compound	space group	method	compression modulus [GPa]	experimental value
wurtzite InP	P63mc	PBEsol	67	InP (F-43m): bulk modulus = 71 GPa (from measured elastic constants)